Calculated properties

According to PBE, Cs2PbGeI6 (Fm-3m) has a computed minimum direct band gap of 0.698 eV. At the PBE level, MgZnO2 (P3m1) (-1% uniaxial strain along [0001]) shows a computed minimum direct band gap of 1.718 eV. When MgZnO2 (alloy, P63mc) is measured, the band gap is 4.5 eV (film). According to LDA, h-BN (P63/mmc) has a computed minimum direct band gap of 3.415 eV. Measurements on BN (hexagonal (layered), P63/mmc) find a smallest direct gap of 6.42 eV (film, 300 K, photocurrent excitation spectroscopy). At the mBJ level, barium titanate (BaTiO3) (Amm2) (+2% biaxial strain in the (001) plane) shows a computed minimum direct band gap of 3.289 eV. Experiment gives unstrained BaTiO3 (tetragonal, P4mm) a smallest direct gap of 3.05 eV (single crystal, 298 K, from k^2 extrapolation, optical absorption edge). At the GW (G0W0 from PBEsol) level, SnSiC2 (P3m1) shows a computed minimum direct band gap of 3.114 eV. At the PBEsol level, Sn2Ge3SeTe4 (Cm) (remark: doubtful: the gap is so narrow that the bands may be crossed or inverted) shows a computed minimum direct band gap of 0.226 eV. According to HSE06@PBE, Al3SbAs2 (I-4m2) has a computed minimum direct band gap of 1.844 eV. At the r2SCAN level, B4N3As (Amm2) shows a computed minimum direct band gap of 0.434 eV. At the HSE06@PBE level, rock-salt cesium chloride (Fm-3m) (-1% biaxial strain in the (001) plane) shows a computed minimum direct band gap of 6.394 eV. Measurements on unstrained CsCl (Pm-3m) find a band gap of 8.3 eV. According to SCAN, Sr3ZrSn2O9 (Cmmm) (-2% biaxial strain in the (010) plane) has a computed minimum direct band gap of 3.872 eV. At the LDA level, Al6PAs5 (P3m1) shows a computed minimum direct band gap of 1.986 eV. According to PBE, Hf2ZrSiO8 (R3m) (on the lattice of Hf2ZrTiO8) has a computed minimum direct band gap of 2.418 eV. According to HSE06@PBE, zinc metasilicate (ZnSiO3) (Ibam) (+1% uniaxial strain along [010]) has a computed minimum direct band gap of 5.571 eV. According to PBEsol, LiInHf2O6 (Pmm2) (at 12 GPa) has a computed minimum direct band gap of 1.405 eV. According to optB88-vdW, PbBi6Te10 (R-3m) (-0.75% biaxial strain in the (0001) plane) has a computed minimum direct band gap of 0.216 eV. According to PBE0@PBE, ZrSi5N8 (I-4) has a computed minimum direct band gap of 5.344 eV. At the HSE06@PBE level, Zn2SSe (Cm) shows a computed minimum direct band gap of 2.784 eV. At the LDA level, cubic barium zirconate (at 4 GPa) shows a computed minimum direct band gap of 3.316 eV. When BaZrO3 (cubic perovskite, Pm-3m) at ambient pressure is measured, the smallest direct gap is 4.86 eV (UV-visible transmittance). According to HSE06, SrCaMg4Sb4 (P2/m) has a computed minimum direct band gap of 1.414 eV. At the HSE06@PBE level, Mg2CdCaTe4 (Cm) shows a computed minimum direct band gap of 2.485 eV. At the HSE06@PBE level, Sb2WO6 (Aea2) (+1.5% biaxial strain in the (010) plane) shows a computed minimum direct band gap of 2.567 eV. In experiments on Sb2WO6 (P-1), the band gap is 2.42 eV (nanostructure, UV-vis absorption edge of a suspension). According to GW (G0W0 from PBE), NaCl-type strontium selenide (-2.4% uniaxial strain along [001]) has a computed minimum direct band gap of 4.026 eV. When unstrained SrSe (NaCl structure, Fm-3m) is measured, the smallest direct gap is 4.47 eV (2 K, at X). According to GW (G0W0 from PBE), ScBiO3 (R3c) has a computed minimum direct band gap of 4.134 eV. According to PBE0@PBE, BaSb2O6 (P-31m) (on the lattice of SrSb2O6) has a computed minimum direct band gap of 5.412 eV.